U3Fe2Ge7 (Cmmm): theory against experiment

### Volume
| source | value | notes |
|---|---|---|
| r²SCAN | 18.53 Å³/atom | calculated |
| expt. | 18.02 Å³/atom | 293 K, diffraction |

### Net moment
| source | value | notes |
|---|---|---|
| r²SCAN | 0.383 μB/atom | calculated |
| expt. | 0.275 μB/atom | at 2 K, by magnetisation measurements, on a single crystal |